Simulation summary

Ni3PdTl8 (Pm-3m) by MS-PBEl => V/N 22.3 Å³/atom
B2 LiPd, (111) in-plane biaxial strain of +2% by PET-MAD-S 1.6 (machine-learned potential) => V/N 13.4 Å³/atom [experimental value: unstrained LiPd (Pm-3m): volume 13.19 Å³/atom (diffraction)]
La₂AgSi (Pmmm) by r²SCAN => V/N 26.5 Å³/atom
LiCl (F4̄3m) by r²SCAN => V/N 20.2 Å³/atom [experimental value: LiCl (Fm-3m): volume 17.00 Å³/atom (diffraction)]